Simulation summary

We ran PBEsol on Ti-site Hf in cubic TiV3 (space group Fm-3m) (substituted fraction x = 1/8) and found that its density of states within about 0.4 eV of the Fermi level is 1.748 states/eV per atom.
When trigonal GaAl3PAs3 (space group P3m1) is calculated with r2SCAN, the lattice constant a is 3.968 Å and the lattice constant c is 13.05 Å.
When a neutral Zr vacancy defect (site 1 of 3) in tetragonal Zr5Ru (space group P4/mmm) (24-atom supercell, Zr-rich conditions) is calculated with HSE06 (remark: doubtful: it includes the strain energy of another functional's geometry), the formation energy is 2.4 eV.
When triclinic TiNbTa8Mo2 (space group P-1) is calculated with HSE06, the formation energy is -0.1 eV/atom.
We ran BLYP on rhombohedral Ca3TaNb3N8 (space group R-3m) and found that its density of states within about 0.4 eV of the Fermi level is 0.263 states/eV per atom.
We ran HSE06 on a neutral Te vacancy defect in rhombohedral RbSbTe2 (space group R-3m) (28-atom cell, μi = μi(pure element)) (remark: doubtful: it includes the strain energy of another functional's geometry) and found that its formation energy is 2.0 eV.
When a neutral Ni-on-Zr antisite (site 3 of 3) in Zr5Ni2 (space group P-1) (28-atom cell, Zr-rich) is calculated with OFR2 (remark: doubtful: it includes the strain energy of another functional's geometry), the formation energy is 1.2 eV.
We ran r2SCAN on monoclinic BaCaPdAg (space group C2) and found that its lattice constant a is 4.298 Å, its lattice constant b is 11.60 Å, its lattice constant c is 4.672 Å, its density is 5.586 g/cm³, its mean distance to the nearest neighbour is 2.994 Å and its mean distance from Ca to its 7 nearest neighbours is 3.248 Å.
We ran r²SCAN+SOC on Sr-site Zr in tetragonal Sr4YSe5 (space group I4/m) (substituted fraction x = 1/16) (remark: doubtful: it includes the strain energy of another functional's geometry) and found that its substitution energy is 2.8 eV.
When Ti4InGa (space group C2/m) is calculated with r²SCAN+SOC, the formation energy is -0.3 eV/atom.
We ran PBEsol on the (010) surface of ZrRhGe (space group Pnma) (8.0 Å film) and found that its density of states within about 0.2 eV of the Fermi level is 0.745 states/eV per atom.
We ran vdW-DF3-opt2 on In substituting for Au (4-fold site) in Sr2Au3Al4Sb (space group P-4m2) (1 in 12) and found that its density of states within about 0.4 eV of the Fermi level is 0.402 states/eV per atom.
We ran r2SCAN on orthorhombic CaAuIn (space group Pnma) and found that its lattice constant a is 7.371 Å, its lattice constant b is 4.600 Å and its lattice constant c is 8.445 Å. As measured, it has a = 7.382, b = 4.594, c = 8.394 Å (diffraction, on the paper's own axes).
When tetragonal CaMg5La2 (space group I4/mmm) is calculated with HSE12, the calculated band gap is 0.0 eV.
When monoclinic Ta2Mo2S3Se5 (space group Cm) is calculated with r²SCAN+D3(BJ), the mean distance from Mo to its 6 nearest neighbours is 2.509 Å.
We ran SG4 on tetragonal InO (space group I4/mmm) and found that its volume is 18 Å³/atom.
We ran PET-OMat-S (machine-learned potential) on Mo substituting for W in Nb6WRh (space group Pm-3) (1 in 4) and found that its substitution energy is -0.1 eV.
When a (110) slab of monoclinic KAlTi2O6 (space group C2/c) (13.5 Å slab) is calculated with PBEsol, the ionization potential is 6.1 eV.
When a neutral Cl vacancy defect in monoclinic CoCNO2H5Cl2 (space group C2/c) (48-atom supercell) is calculated with r²SCANh (remark: doubtful), the calculated widest gap near the Fermi level is 1.057 eV.
When Pd-site Ag (site 3 of 3) in monoclinic Pd8SbP2 (space group C2/m) (x_Ag = 6.25%) is calculated with HSE06, the density of states within about 0.4 eV of the Fermi level is 0.279 states/eV per atom.
We ran HSE06 on a (110) slab of orthorhombic Pd3Te2 (space group Cmcm) (11.1 Å slab) (remark: doubtful: it includes the strain energy of another functional's geometry) and found that its surface energy is 0.6 J/m2.
We ran HSE06 on Ge-site Re in pyrochlore In2Ge2O7 (substituted fraction x = 1/8) (remark: doubtful: differences from other cells or methods may come from unequal k-meshes, smearings or other settings) and found that its largest spin moment on one atom is 1.703 μB.
When monoclinic Ba4Au2S4BrCl (space group P2/m) is calculated with PBEsol (remark: doubtful: the cells may differ in a second way, such as a distortion that only some of them made, so their differences needn't come from the stated change), the hole mass (harmonic mean over directions) is 1.040 m_e.
We ran r2SCAN on Ni-site Al (site 3 of 3) in hexagonal NbNi7 (space group P-6m2) (substituted fraction x = 1/21) and found that its substitution energy is -1.1 eV.
When orthorhombic Ra2AuO3 (space group Immm) is calculated with PET-MAD-S 1.6 (machine-learned potential), the volume is 20 Å³/atom.
When tetragonal AuIn8 (space group I4/mmm) is calculated with r2SCAN (remark: without LO-TO splitting), the highest zone-center phonon is 114 cm-1.
When orthorhombic ZrCrMo5P4 (space group Amm2) is calculated with PBEsol, the volume is 14 Å³/atom.
When a (110) slab of tetragonal Hf2MoRu (space group P4/mmm) (6.8 Å slab) is calculated with HSEsol, the calculated band gap is 0.0 eV.
We ran r2SCAN on orthorhombic In2PSb (space group Ima2) and found that its formation energy is -0.3 eV/atom.
When monoclinic La3YTe4O4 (space group C2) is calculated with SevenNet-0 (machine-learned potential), the shear modulus (Hill average) is 29.15 GPa, the Young's modulus (Hill average) is 78.29 GPa, the highest zone-centre vibration of the computed cell is 456.8 cm⁻¹, the energy of mixing from LaTeO and YTeO in the Cmce structure is 8.997 meV/atom, the Poisson's ratio (Hill average) is 0.343 and the longitudinal speed of sound in a polycrystal is 4.355 km/s.
When the (100) surface of CsTaSBr4 (space group C2) (16.9 Å film) is calculated with r2SCAN, the electron affinity is 4.5 eV.
When a (100) slab of tetragonal BaScSn (space group P4/nmm) (9.9 Å slab) is calculated with EV93, the density of states within about 0.2 eV of the Fermi level is 1.335 states/eV per atom.